First-principles data

compound, symmetry, method, volume [A^3/atom], expt.
jacobsite (MnFe2O4), -, revPBE, 11, volume 10.96 Å³/atom (diffraction)
tugarinovite (MoO2), -, r²SCAN+U, 12, volume 10.83 Å³/atom (diffraction)
fluorite-type SrCl2, Fm-3m, HSE06, 29, volume 28.30 Å³/atom (diffraction)
stannite Cu2ZnSnSe4, -, OFR2, 23, volume 22.93 Å³/atom (diffraction)
rocksalt YbS, -, vdW-DF3-opt2, 21, volume 22.87 Å³/atom (diffraction)
Y5Pb3, P63/mcm, "PET-OMat (a learned potential that was trained on PBE), at its own relaxed structure and not DFT's", 30, -
BaZnOS, Cmcm, r²SCANh, 19, "volume 19.47 Å³/atom (240 K, diffraction)"
α-Pt2Si, -, rVV10, 16, volume 15.49 Å³/atom (diffraction)
FeI2, P-3m1, r²SCAN+rVV10, 32, -
L21 Ni2ZrSn, -, vdW-DF3-opt2, 15, volume 15.38 Å³/atom (diffraction)
Bi2MnTe4, R-3m, LAK, 35, volume 31.69 Å³/atom (diffraction)
Ba3Ho2P4S16, Pbcn, optB86b-vdW, 24, "volume 24.58 Å³/atom (293 K, diffraction)"